Calculated properties

Crystal & Space group & Case & Functional & Remark & Result & experimental value \\
\hline
ordered PbS$_{0.5}$Se$_{0.5}$ & R$\bar{3}$m, No. 166 & (11$\bar{2}$0) surface, slab thickness = 8.6 Å & PET-OMat-S (machine-learned potential) & - & surface energy 0.24 J/m² & - \\
ordered Ga$_{0.5}$Al$_{0.5}$Sb$_{0.25}$As$_{0.75}$ & Fmm2, No. 42 & - & DFT-PBEsol & - & lattice constant a 8.193 Å; lattice constant b 8.202 Å; lattice constant c 11.54 Å & - \\
breithauptite (NiSb) & P63/mmc & Ge substituting for Sb, 1 in 16 & DFT-r2SCAN & - & density of states within about 0.4 eV of the Fermi level 0.472 states/eV per atom & - \\
TiRbPBr$_{2}$ & P$\bar{6}$m2, No. 187 & (11$\bar{2}$0) surface, slab thickness = 8.4 Å & DFT-r2SCAN & - & electron affinity 4.17 eV & - \\
AlBN$_{2}$ & - & ultrathin sheet & DFT-PBEsol & - & ionization potential 5.43 eV & - \\
ThRhGa & P31m & - & DFT-r2SCAN & - & lattice constant a 7.182 Å; lattice constant c 4.093 Å & - \\
wurtzite AlN & - & - & HSE06@PBE & - & calculated band gap 5.54 eV & band gap 6.23 eV (wurtzite, direct) \\
SnSi5Ge6 & P3m1 & B substituting for Si (site 3 of 5), 1 in 15 & DFT-PBE & - & lattice constant a 3.989 Å; lattice constant c 19.74 Å; mean distance from the doped site to its 4 nearest neighbours 2.164 Å; change in volume per atom -2.613 % & - \\
zinc-blende InP & - & (110) surface, slab thickness = 10.4 Å & DFT-PBEsol & - & ionization potential 5.18 eV & ionisation energy 5.69 eV (zincblende, (110) face, 300 K, photoemission) \\
rock-salt ZrN & - & (001) surface, slab thickness = 20.5 Å & r2SCAN+rVV10 & doubtful: it includes the strain energy of another functional's geometry & surface energy 1.85 J/m² & - \\
nickeline (NiAs) & - & (11$\bar{2}$0) surface, slab thickness = 7.3 Å & DFT (LDA) & doubtful: it includes the strain energy of another functional's geometry & surface energy 1.35 J/m² & - \\
ordered Sn$_{0.5}$Si$_{0.5}$O$_{2}$ & Pmn2$_{1}$, No. 31 & - & HSE06@PBE & - & calculated band gap 3.52 eV & - \\
Cd$_{2}$MgTe$_{3}$ & P3m1, No. 156 & (11$\bar{2}$0) surface, slab thickness = 9.3 Å & HSE06@PBE & - & ionization potential 5.93 eV & - \\
wurtzite ZnO & P63mc & - & PBE+D3 & - & volume 12.3 Å³ per atom & volume 11.90 Å³/atom (293 K, diffraction) \\
NiCoSi$_{4}$ & R$\bar{3}$m, No. 166 & - & r2SCAN+rVV10 & - & density of states within about 0.4 eV of the Fermi level 0.167 states/eV per atom & - \\
ordered MgS$_{0.25}$Se$_{0.75}$ & R3m, No. 160 & (11$\bar{2}$0) surface, slab thickness = 8.2 Å & DFT-HSE06 & - & ionization potential 6.96 eV & - \\
H$_{2}$CdO$_{2}$ & - & P$_{\mathrm{O}}$ in a sheet, x_P = 25% & RPBE & doubtful & work function 2.50 eV & - \\
quartz (SiO$_{2}$) & P3$_{2}$21, No. 154 & (0001) surface, slab thickness = 10.9 Å & PBEsol+D3 & - & ionization potential 8.44 eV & SiO2 (amorphous): ionisation energy 9.4 eV \\
Ca4Zr4S11O & P1 & - & DFT-PBEsol & doubtful: it includes the strain energy of another functional's geometry & energy of formation -1.91 eV per atom & - \\
Al$_{2}$FeO$_{4}$ & Fd$\bar{3}$m, No. 227 & Au$_{\mathrm{Fe}}$, 1 of 4 replaced & vdW-DF-C09 & doubtful & density of states within about 0.4 eV of the Fermi level 0.292 states/eV per atom; spin polarisation near the Fermi level -32.71 % & - \\
ordered WSe$_{1.5}$Te$_{0.5}$ & C2/m, No. 12 & ultrathin sheet, 2 layers thick & rev-vdW-DF2 & - & calculated band gap 1.08 eV & - \\
Pd & - & thin (110)-oriented layer, roughly 8 Å in thickness, outermost Pd sites occupied by Cu & DFT-PBE & - & work function 4.75 eV & - \\
ordered Ga$_{0.75}$Al$_{0.25}$N & P3m1, No. 156 & (11$\bar{2}$0) surface, slab thickness = 4.7 Å & DFT-PBEsol & - & electron affinity 4.13 eV & - \\
MoHfCN & P3m1, No. 156 & - & DFT-r2SCAN & - & density of states within about 0.4 eV of the Fermi level 0.366 states/eV per atom & - \\
CrSi$_{2}$ & I4/mmm, No. 139 & (110) surface, slab thickness = 10.9 Å & DFT-r2SCAN & doubtful & work function 4.20 eV & CrSi2 (P6222): work function 3.7 eV \\
CoPdSi2 & P21 & - & DFT-PBE & - & energy of formation -0.39 eV per atom & - \\
AuAsP2Se7 & C2 & sheet, 1 layer & PBE+D3(BJ) & - & mean distance to the nearest neighbour 2.247 Å; height between the outermost atoms 3.670 Å; lattice constant a 6.338 Å; lattice constant b 8.285 Å & - \\
Au & - & thin (111)-oriented layer, thickness t ≈ 7 Å & revPBE & - & density of states within about 0.2 eV of the Fermi level 0.308 states/eV per atom & - \\
Hg2Zn3S4Se & R3m & (11-20) surface, 7.9 Å film & DFT-r2SCAN & - & surface energy 0.30 J/m² & - \\
Ni4SnSi3 & Pmm2 & - & DFT-r2SCAN & - & volume 12.7 Å³ per atom & - \\
ordered Ba$_{0.75}$Sr$_{0.25}$ & Fm$\bar{3}$m, No. 225 & - & DFT-r2SCAN & - & volume 62.7 Å³ per atom & - \\
ordered Cs$_{0.5}$Rb$_{0.5}$H & R$\bar{3}$m, No. 166 & neutral Rb$_{\mathrm{Cs}}$, 28-atom simulation cell & DFT-PBEsol & - & calculated widest gap near the Fermi level 2.309 eV; calculated gap between filled and empty levels 2.309 eV & - \\